First-principles data

When Ge6SSeTe4 (P-3m1) is calculated with PBEsol, the energy of formation is -0.1 eV per atom. We ran PBE0 on Pb$_2$SnI$_6$ (R-3m) and found that its theoretical smallest direct gap is 3.304 eV. When SrBaSb (I4/mmm) is calculated with r2SCAN, the volume is 40 Å³ per atom. We ran r2SCAN on SrBiO3 (P21/c) (+1.5% biaxial strain in the (010) plane) (remark: doubtful) and found that its hole mass (harmonic mean over directions) is 0.941 m_e. When LiCrTe$_2$ (R-3m) is calculated with PBEsol, the energy of formation is -0.3 eV per atom. We ran SevenNet-0 (machine-learned potential) on IrCu (I4$_1$/amd) and found that its elastic constant C44 is 85.77 GPa, its Poisson's ratio (Hill average) is 0.401, its longitudinal speed of sound in a polycrystal is 4.457 km/s, its transverse speed of sound in a polycrystal is 1.812 km/s and its elastic Debye temperature is 258.0 K. We ran r2SCAN on TiNbSn$_2$As$_2$ (P4mm) ((001) in-plane biaxial strain of +1.5%) and found that its density of states within about 0.2 eV of the Fermi level is 0.333 states/eV per atom, its energy relative to the unstrained cell is 7.172 meV/atom and its mean in-plane stress, positive in tension is 3.655 GPa. When Sn2C3Si3 (Amm2) is calculated with r2SCAN, the theoretical band gap is 0.0 eV. We ran OFR2 on TiN (P-6m2) and found that its volume is 10 Å³ per atom. In the lab, TiN (Fm-3m) shows a volume of 9.51 Å³/atom (diffraction). We ran SevenNet-l3i5 (machine-learned potential) on fcc Cu and found that its bulk modulus is 155 GPa. Experimentally, Cu (Fm-3m) has a bulk modulus of 140 GPa (cold-drawn). We ran r2SCAN on LiTePSe (R3m) and found that its volume is 27 Å³ per atom. We ran AM05 on CoBiO$_3$ (Pm-3m) and found that its net moment is 0.3 μB per atom. When HfMoSn$_2$S$_8$ (C2/m) is calculated with BEEF-vdW, the density of states within about 0.4 eV of the Fermi level is 0.459 states/eV per atom. When antifluorite Mg$_2$Ge is calculated with MN12-SX, the onset of strong absorption (10 per μm) is 1.755 eV, the reflectance at 589 nm is 52.10 %, the refractive index at 589 nm is 5.806, the extinction coefficient at 589 nm is 1.471, the refractive index at 193 nm is 0.472 and the extinction coefficient at 193 nm is 1.979. Experiment gives it a refractive index of 3.9 (at 550 nm, approximate value). We ran PBEsol on UIr$_3$B$_2$ (P6/mmm) (under uniaxial strain of +1% in the [0001] direction) and found that its lowest optical phonon at the zone centre (negative if imaginary) is 73.17 cm⁻¹. When La6SbBi5 (C2/m) (+1.5% uniaxial strain along [100]) is calculated with r2SCAN, the density of states within about 0.4 eV of the Fermi level is 0.120 states/eV per atom, the energy relative to the unstrained cell is 1.574 meV/atom and the uniaxial stress, positive in tension is 0.931 GPa. We ran PBEsol+DMFT on Pd3Au (Cmmm) and found that its largest lasting moment of a d shell in the paramagnet is 0.123 μB, its largest instantaneous moment of a d shell is 0.698 μB and its mass enhancement of the quasiparticles is 1.213. When BaPtBiO$_6$ (P312) is calculated with mTASK, the theoretical band gap is 0.0 eV. When TiCo$_2$Al (P4/mmm) is calculated with r2SCAN, the energy of formation is -0.4 eV per atom. As measured, TiCo2Al (Fm-3m) has a formation enthalpy of -220 kJ/mol (powder, 298 K, high-temperature direct synthesis calorimetry). We ran PBEsol on InCuSc$_2$O$_4$ (P-6m2) and found that its shear modulus (Hill average) is 52.01 GPa, its Young's modulus (Hill average) is 138.1 GPa, its elastic constant C11 is 211.9 GPa, its elastic constant C12 is 71.31 GPa, its elastic constant C13 is 79.44 GPa and its elastic constant C33 is 350.2 GPa. We ran PBEsol on a 2D sheet of Sn$_3$S$_4$Se$_2$ (isotropic in-plane strain of +0.75%) and found that its electron affinity is 5.3 eV. When NaGeO (I4/mmm) is calculated with MACE-MPA-0 (machine-learned potential), the lowest optical phonon at the zone centre (negative if imaginary) is 53.71 cm⁻¹. We ran HSE06 on ZnSe (P63mc) (started as P63mc (form 1)) and found that its theoretical smallest direct gap is 2.460 eV. In experiments on ZnSe (zincblende, F-43m), the band gap is 2.82 eV (direct). We ran PBEsol on RbNaMoF$_6$ (P312) (remark: doubtful) and found that its lattice constant c is 5.780 Å.